Cr4SiS8 in F-43m by r2SCAN+U => volume 18.6 Å³/atom
Ag2CdSnTe3S in Cm by hybrid DFT (HSE06) => volume 31.5 Å³/atom
Ba1 F2 Mo1 O5 Te1 in #14 by DFT (r2SCAN) => volume 15.3 Å³/atom; vs experimental value: volume = 15.20 Å³/atom (293 K, diffraction)
Cl6 Fe2 Tl1 in #15 by DFT (r2SCAN) => volume 31.2 Å³/atom
Al3 Pd3 Pt1 Si1 in #146 by DFT (r2SCAN) => volume 14.3 Å³/atom
TaMoSe2S2 in P-6m2 by optB86b-vdW => volume 19.9 Å³/atom
Cu3 Na1 S3 in #148 by DFT (r2SCAN) => volume 18.0 Å³/atom
As1 In1 Mg2 N4 in #31 by DFT (r2SCAN) => volume 12.8 Å³/atom
cubic antiperovskite Mg₃SbN by DFT (r2SCAN) => volume 16.4 Å³/atom
ordered K₀.₈Na₀.₂NbO₃ in #6 by r2SCANh => volume 12.8 Å³/atom
As2 Ba1 Ga2 in #14 by hybrid DFT (HSE06) => volume 26.0 Å³/atom; vs experimental value: volume = 25.62 Å³/atom (200 K, diffraction)
HfZn in Pm-3m by r2SCAN+rVV10 => volume 17.4 Å³/atom
K1 Nd1 Te2 in #166 by r2SCAN+rVV10 => volume 36.9 Å³/atom; vs experimental value: volume = 36.97 Å³/atom (diffraction)
C2 Ta3 in #71 by DFT (r2SCAN) => volume 12.8 Å³/atom
N9 Sc1 Ti9 in #2 by DFT (r2SCAN) => volume 10.1 Å³/atom
RbNa2VO4 in P21/m by r2SCAN+U => volume 15.8 Å³/atom
Ba1 In2 Ni1 in #63 by DFT (r2SCAN) => volume 25.9 Å³/atom
Ga2 Sb2 Sc5 in #64 by DFT (r2SCAN) => volume 22.2 Å³/atom
Ba1 O5 Y2 Zn1 in #62 by r2SCAN+rVV10 => volume 13.7 Å³/atom; vs experimental value: volume = 13.81 Å³/atom (diffraction)
P1 Sr1 in #189 by HSE06+D3 => volume 26.9 Å³/atom; vs experimental value: volume = 28.14 Å³/atom (diffraction)
Ba2 N1 in #166 by optB86b-vdW => volume 33.7 Å³/atom; vs experimental value: volume = 35.03 Å³/atom (293 K, diffraction)
Co3 Sn7 in #229 by DFT (r2SCAN) => volume 19.3 Å³/atom
K2AuP in Cmcm by hybrid DFT (HSE06) => volume 28.7 Å³/atom; vs experimental value: volume = 27.90 Å³/atom (diffraction)
F3 Mo1 O1 in #63 by DFT (r2SCAN) => volume 12.8 Å³/atom
Ir1 Mg1 Zn2 in #63 by DFT (r2SCAN) => volume 16.3 Å³/atom
Ca1 S1 Te1 Zn1 in #160 by r2SCAN+rVV10 => volume 29.8 Å³/atom
Hf2 N2 Sc1 in #71 by DFT (r2SCAN) => volume 14.0 Å³/atom
Bi2 I1 O4 Y1 in #123 by r2SCAN+rVV10 => volume 18.2 Å³/atom; vs experimental value: volume = 18.14 Å³/atom (diffraction)
Cd1 Ge1 O6 Te1 in #149 by DFT (r2SCAN) => volume 12.0 Å³/atom
Sb1 Zr3 in #82 by DFT (r2SCAN) => volume 23.2 Å³/atom
Cd1 P4 in #14 by hybrid DFT (HSE06) => volume 20.7 Å³/atom; vs experimental value: volume = 20.67 Å³/atom (diffraction)
B3 BeTe by r2SCAN+rVV10 => volume 22.6 Å³/atom